{"compound": "ScAgCr2O8", "space_group": "I-4m2, No. 119", "method": "MACE-MPA-0 (machine-learned potential)", "V/N [Å³ per atom]": 13.0}
{"compound": "rubidium tetrathioarsenate", "space_group": "I-43m, No. 217", "method": "PET-MAD-S 1.6 (machine-learned potential)", "V/N [Å³ per atom]": 31.9}
{"compound": "In6S7", "space_group": "P21/m", "system": "-1.5% biaxial strain in the (010) plane", "method": "DFT-PBEsol", "V/N [Å³ per atom]": 22.1, "observed": "unstrained In6S7 (P21/m): volume 22.86 Å³/atom (diffraction)"}
{"compound": "Ti3Pd2PtIn3", "space_group": "P-62m, No. 189", "method": "PET-OMat-S (machine-learned potential)", "V/N [Å³ per atom]": 18.1}
{"compound": "Ta3W2Mo3", "space_group": "Immm, No. 71", "method": "DFT-r2SCAN", "V/N [Å³ per atom]": 16.5}
{"compound": "NaNCO", "space_group": "R3m, No. 160", "method": "DFT-PBEsol", "V/N [Å³ per atom]": 14.2, "observed": "volume 13.93 Å³/atom (diffraction)"}
{"compound": "In2GaS", "space_group": "Cmcm", "system": "-1% biaxial strain in the (010) plane", "method": "DFT-r2SCAN", "V/N [Å³ per atom]": 22.1}
{"compound": "AlAsS2", "space_group": "P2/c, No. 13", "method": "DFT-PBEsol", "V/N [Å³ per atom]": 19.1}
{"compound": "SiCl3", "space_group": "R-3, No. 148", "system": "external pressure of 1 GPa", "method": "r2SCAN+D3(BJ)", "V/N [Å³ per atom]": 26.0}
{"compound": "MoTiCSi", "space_group": "R3m, No. 160", "system": "external pressure of 1.5 GPa", "method": "DFT-r2SCAN", "V/N [Å³ per atom]": 12.9}
{"compound": "Au2AgSn4", "space_group": "R-3m", "method": "PET-OMAD-S (machine-learned potential)", "V/N [Å³ per atom]": 23.4}
{"compound": "Ni3PdInBi", "space_group": "P-6m2, No. 187", "method": "HISS+SOC", "V/N [Å³ per atom]": 15.1}
{"compound": "K2TaAlO6", "space_group": "P4/mmm, No. 123", "system": "ordering with P4/mmm symmetry, 33% of pairs unlike", "method": "DFT-r2SCAN", "V/N [Å³ per atom]": 12.0}
{"compound": "AgSnGaF6", "space_group": "P3, No. 143", "system": "biaxially strained by +0.75% in the (0001) plane", "method": "r2SCAN+rVV10", "V/N [Å³ per atom]": 13.1}
{"compound": "C10H8BrAs3O2", "space_group": "P2_1/m, No. 11", "method": "r2SCAN+D3(BJ)", "V/N [Å³ per atom]": 12.9}
{"compound": "Pd9AgBi2", "space_group": "P4/mmm, No. 123", "method": "r2SCAN+SOC", "V/N [Å³ per atom]": 16.6}
{"compound": "Pt5PdS12", "space_group": "C2/m, No. 12", "method": "rev-vdW-DF2", "V/N [Å³ per atom]": 19.1}
{"compound": "Ag2Ge4O9", "space_group": "Pca2_1, No. 29", "method": "DFT-r2SCAN", "V/N [Å³ per atom]": 12.3}
{"compound": "C22H10Cl4N2", "space_group": "P-1, No. 2", "system": "external pressure of 6 GPa", "method": "r2SCAN+rVV10", "V/N [Å³ per atom]": 9.6, "observed": "C22H10Cl4N2 (P-1) at ambient pressure: volume 12.57 Å³/atom (174 K, diffraction)"}
{"compound": "CrPt5", "space_group": "P4/mmm, No. 123", "method": "MACE-MPA-0 (machine-learned potential)", "V/N [Å³ per atom]": 15.1}
{"compound": "Ti3Co2NiSi3", "space_group": "Cm, No. 8", "system": "biaxially strained by +1.5% in the (001) plane", "method": "SevenNet-0 (machine-learned potential)", "V/N [Å³ per atom]": 14.8}
{"compound": "BaCa2NP", "space_group": "P4/mmm, No. 123", "method": "HSE12s", "V/N [Å³ per atom]": 24.4}
{"compound": "Ca2ZnSb2", "space_group": "C2/m", "system": "+2% biaxial strain in the (010) plane", "method": "DFT-PBEsol", "V/N [Å³ per atom]": 27.0}
{"compound": "SiSe2", "space_group": "Ibam", "system": "at 4 GPa", "method": "HSE06+D3", "V/N [Å³ per atom]": 23.7, "observed": "SiSe2 (Ibam) at ambient pressure: volume 28.28 Å³/atom (diffraction)"}